Ca3 Ga1 Mg1 [Pm3̄m, No. 221] by r2SCAN → interband ε2 at 3 eV 7.0, interband ε2 at 5 eV 3.2
Rb2AuNbS4 [Fddd] by r2SCAN+rVV10 shifted to the HSE06 gap → n∞ 2.29, ion-clamped dielectric constant 5.25, index of refraction n for 589 nm light 2.50, static electronic birefringence 0.169, refractive-index anisotropy at 589 nm 0.175, direct-transition absorption onset at α = 1 × 10⁴ cm⁻¹ 2.57 eV
Ge3 Sn1 Te4 [R3m, No. 160] by r2SCAN+rVV10 → band gap pressure coefficient -94.5 meV/GPa, calculated volumetric deformation potential of the energy gap 3.00 eV, calculated rate of change of the minimum vertical gap with the natural logarithm of volume 3.00 eV, B 31.8 GPa [experiment: Ge3 Sn1 Te4 (alloy, R3m): bulk modulus 34 GPa (resonant ultrasound spectroscopy at room temperature)]
As2 Se1 Te1 Zr2 [Imm2, No. 44] by r2SCAN → average Zr Bader charge 1.73 e, average As Bader charge -0.85 e, average Te Bader charge -0.75 e, average Se Bader charge -1.00 e
chalcopyrite BeSnN₂ by HSE06 → calculated band gap 2.45 eV
Cu2 Ru1 Zn8 [C2/m, No. 12] by r2SCAN → ⟨V_Bader⟩(Ru) 17.5 Å^3, ⟨V_Bader⟩(Cu) 13.1 Å^3, ⟨V_Bader⟩(Zn) 12.7 Å^3
Al2 Co1 Ir2 Zn1 Zr3 [Amm2, No. 38] by r2SCAN → Zr 4d contribution to N(EF) in states per eV per Zr atom 0.72, Co 3d contribution to N(EF) in states per eV per Co atom 0.61, Ir 5d contribution to N(EF) in states per eV per Ir atom 0.36, Zn 3d contribution to N(EF) in states per eV per Zn atom 0.012, Al 3p contribution to N(EF) in states per eV per Al atom 0.41
Mn1 N2 Na2 [Ibam, No. 72] by r2SCAN → hole effective mass along the c axis 1.2 m_e, hole mass along the b-axis 24 m_e
Cr3 O13 P3 Zn1 [P2₁/m, No. 11] by r2SCAN+U shifted to the HSE06 gap → principal refractive index at 589 nm (axis nearly normal to the ab plane) 1.80, principal refractive index at 589 nm (5° from a) 1.83, index of refraction along b at a wavelength of 589 nm 1.85
Co1 Ir1 Rh2 [I4̄m2, No. 119] by r2SCAN → Co–Ir nearest-neighbor distance 2.65 Å, Co–Rh nearest-neighbor distance 2.65 Å, shortest Rh–Rh bond length 2.65 Å
Mn2 Na2 Pa1 Se6 [C2/m, No. 12] by r2SCAN+rVV10 → DOS(EF) (with SOC) 0.18 per eV per atom
KTiHF6 [P1] by r2SCAN → abs(CQ) for Ti 31.1 MHz, highest Ti NQR frequency 6.27 MHz, EFG tensor eigenvalue Vzz for H 1.25 ×10²¹ V/m², H quadrupolar asymmetry parameter ηQ 0.07, abs(CQ) for H 0.087 MHz, highest H NQR frequency 0.066 MHz
Na2LiMnBr6 [P1] by HSE06 → highest Mn on-site moment magnitude within atom-centered spheres 4.01 μB
Ca1 Ga3 Ni1 [Cmcm, No. 63] by r2SCAN → volume per atom 17.7 Å³ per atom
Ba1 Ge1 S4 Si1 [P2₁/m, No. 11] by r2SCAN+rVV10 shifted to the HSE06 gap → n∞ 2.30, ion-clamped dielectric constant 5.29, index of refraction n for 589 nm light 2.41, static electronic birefringence 0.063, refractive-index anisotropy at 589 nm 0.073, Abbe value 16
Ba2Mg4Ge3Si [P-4m2] by r2SCAN → Mg–Ge nearest-neighbor distance 2.69 Å, Mg–Si nearest-neighbor distance 2.75 Å, Ba–Mg nearest-neighbor distance 3.54 Å
Ag1 Ge1 Ir1 O6 [C2/c, No. 15] by r2SCAN → DOS(EF) (with SOC) 0.15 per eV per atom
Br6 Pd1 Rb2 Sn1 [Fm3̄m, No. 225] by r2SCAN+rVV10 → Pd 4d contribution to N(EF) in states per eV per Pd atom 0.96, Sn 5s contribution to N(EF) in states per eV per Sn atom 0.063, Sn 5p contribution to N(EF) in states per eV per Sn atom 0.13, Br 4p contribution to N(EF) in states per eV per Br atom 0.11
Ga1 Pt3 Zn2 [P3̄m1, No. 164] by r2SCAN → ⟨V_Bader⟩(Pt) 18.6 Å^3, ⟨V_Bader⟩(Zn) 10.0 Å^3, ⟨V_Bader⟩(Ga) 10.4 Å^3
Cu1 Lu1 Sr1 Te3 [Cmcm, No. 63] by r2SCAN+rVV10 → abs(CQ) for Lu 202 MHz, highest Lu NQR frequency 40.1 MHz, EFG tensor eigenvalue Vzz for Cu 0.79 ×10²¹ V/m², Cu quadrupolar asymmetry parameter ηQ 0.42, abs(CQ) for Cu 4.18 MHz, highest Cu NQR frequency 2.15 MHz
Co1 Fe12 Ge3 [Pm3̄m, No. 221] by r2SCAN → fractional change in magnetic moment per fractional change in volume 0.65, B 163 GPa
F5 Mo1 Na1 O1 Rb2 [Fmm2, No. 42] by HSE06 → highest Mo on-site moment magnitude within atom-centered spheres 0.92 μB
CePaN2 [R-3m] by r2SCAN → Pa–N nearest-neighbor distance 2.41 Å, Ce–N nearest-neighbor distance 2.62 Å
Sr2AgZrSe5 [Cmc21] by r2SCAN+rVV10 → plasma frequency 1.64 eV, Fermi velocity vF (rms) 2.61 ×10⁵ m/s, electrical resistivity times electron MFP 50.3 ×10⁻¹⁶ Ω m², lowest plasma frequency ωp 0.60 eV, Drude plasma energy (maximum over directions) 2.11 eV, product of resistivity and electron mean free path along the most favourable axis 33.1 ×10⁻¹⁶ Ω m²